Simulation summary

SbNbSe4 (Cmmm), on the lattice of SbNbS4 | PBEsol | mean distance to the nearest neighbour 2.482 Å | mean distance from the Se site to its 3 nearest neighbours 2.541 Å
IrPS (Pmn21) | LDA | theoretical band gap 1.14 eV
cubic CdCsCl3 | PET-OMat-S (machine-learned potential) | volume 30.3 Å³ per atom; vs lab value: volume = 28.12 Å³/atom (diffraction)
Sn3C2Ge (P63mc) | PBEsol | density of states within about 0.4 eV of the Fermi level 0.196 states/eV per atom
ordered Ge0.5Si2.5N4 (I-4), (110) in-plane biaxial strain of +3%, no out-of-plane cell relaxation | PBE (remark: doubtful) | hole mass (harmonic mean over directions) 1.329 m_e | energy relative to the unstrained cell 31.02 meV/atom
NiLiO2 (P4/mmm) | PBE | magnetic moment 0.04 μB per atom
Ga2InAs2Sb (P3m1) | PET-OMAD-S (machine-learned potential) | formation energy -0.15 eV per atom
rock-salt PbTe (Fm-3m), +1.5% uniaxial strain along [111], other dimensions held | CHGNet 0.3.0 (machine-learned potential) | energy relative to the unstrained cell 1.026 meV/atom | uniaxial stress, positive in tension 0.610 GPa
ordered Ba0.5Ca0.5HfO3 (Amm2) | PBE (remark: doubtful: it includes the strain energy of another functional's geometry) | formation energy -3.25 eV per atom
AlGa2PAs2 (Pm), (001) in-plane biaxial strain of +2%, no out-of-plane cell relaxation | HSE06@PBE | theoretical smallest direct gap 1.678 eV
Ge3Ga2Te6 (R3m) | r2SCAN | density of states within about 0.4 eV of the Fermi level 0.277 states/eV per atom
ordered Cs0.5Li0.5NbO3 (P4/mmm) | MACE-MPA-0 (machine-learned potential) | volume 13.6 Å³ per atom
AlGa2P2As (P3m1) | PBEsol | transverse speed of sound in a polycrystal 3.445 km/s | elastic Debye temperature 412.7 K
GaN, (11-20) in-plane biaxial strain of +3%, no out-of-plane cell relaxation | Tersoff (force field) | energy relative to the unstrained cell 28.87 meV/atom | mean in-plane stress, positive in tension 12.70 GPa
K6NBr3 (Fm-3m) | PBEsol | formation energy -0.86 eV per atom
NbMoS3Se (Pm) | GFN1-xTB (tight binding) | bulk modulus 58 GPa
ZrSi5N8 (Pm) | SevenNet-0 (machine-learned potential) | lowest optical phonon at the zone centre (negative if imaginary) 57.65 cm⁻¹
Li3AgH8N4 (I-4), (001) in-plane biaxial strain of +3%, no out-of-plane cell relaxation | revTPSS | hole mass (harmonic mean over directions) 2.721 m_e
PdCo3B2 (Fmm2), -3% [001] uniaxial strain | PBEsol | magnetic moment 0.46 μB per atom
Al2NiCo (Cmmm), under biaxial strain of -0.5% in the (001) plane | MEAM (force field) (remark: doubtful: it relaxed to a cell whose proportions differ from the given one's by over 8%) | volume 11.8 Å³ per atom
Nb4CN3 (P3m1) | r2SCAN | volume 13.6 Å³ per atom
NbFeCaPbO6 (F-43m) | PBE | lattice constant a 7.996 Å | density 6.391 g/cm³ | mean distance to the nearest neighbour 2.154 Å
WSSe, two-dimensional structure, +2.4% in-plane biaxial strain | r2SCAN (remark: doubtful) | electron affinity 4.58 eV
scheelite SrWO4 (I41/a), +3.6% uniaxial strain along [001] | PBEsol (remark: without LO-TO splitting) | highest zone-center phonon 911 cm⁻¹; vs lab value: unstrained SrWO4 (I41/a): highest zone-centre phonon = 921 cm⁻¹ (room-temperature Raman scattering)